DFT results

With PET-OMat-S (machine-learned potential), we obtain for Mn4S3Te [Cm] (remark: not the ground state) a V/N of 24 Å3/atom. With vdW-DF-cx, we obtain for RbCN [Pmmn] (remark: doubtful) an orientationally averaged effective hole mass (harmonic average) of 3.810 m₀. With PBEsol, we obtain for hexagonal Ga2S3 [P61] (remark: doubtful) a ⟨dNN⟩ of 2.248 angstrom and a distance from gallium to the closest atom in its first coordination shell of 2.205 angstrom. Calculations on Hf3Si2 [P4/mbm] (+1% equibiaxial strain in (001), other strain components zero) with PBEsol (remark: without LO-TO splitting) yield a top zone-centre optical mode of 401 cm^-1. Calculations on VIr [Pm-3m] with LDA (remark: doubtful) yield a V/N of 13 Å3/atom. In the lab, VIr (P4/mmm) shows a volume of 14.00 Å³/atom (diffraction). Calculations on CaMgSn2O6 [Imm2] with rigid-ion Morse (force field) yield a compression modulus of 172 GPa. With r2SCAN, we obtain for NaRhF6 [R-3] (biaxial ε∥ = -0.8%, (0001) plane) a DOS near EF (about ±0.2 eV) of 0.685 states/eV per atom, a DOS spin polarization near EF of -100 % and a max. atomic spin moment ms of 1.099 μ_B. Calculations on YScCuNi [F-43m] (constrained to the YScIrNi lattice) with r2SCAN yield a ⟨dNN⟩ of 2.854 angstrom and an average of the 8 shortest interatomic distances from the Cu site of 2.854 angstrom. With PBEsol, we obtain for LaLi5F8 [I-4m2] a formation energy per atom of -3.2 eV per atom. Calculations on AgCu2Sn4 [R-3m] with HSE06 yield a theoretical band-gap energy of 0.0 eV. Calculations on MgTaRh2 [P4/mmm] with r2SCAN yield a unit-cell edge length a of 3.083 angstrom, a lattice parameter c of 6.566 angstrom, a theoretical density of 10.94 g/cc and a ⟨dNN⟩ of 2.709 angstrom. Calculations on BaCdBiH [P3m1] with LAK yield an electron band mass of 0.08 m₀. Calculations on Sc2P [P4/nmm] with HSE06 yield a compression modulus of 100 GPa. Calculations on Ba2SrSb2 [P-3m1] with LDA yield a formation energy per atom of -1.0 eV per atom. Calculations on InGa6P7 [R3m] with HISS yield a theoretical band-gap energy of 2.2 eV. With PBEsol, we obtain for MnIrCoSi [F-43m] (under 12 GPa pressure) (remark: without LO-TO splitting) a top zone-centre optical mode of 318 cm^-1.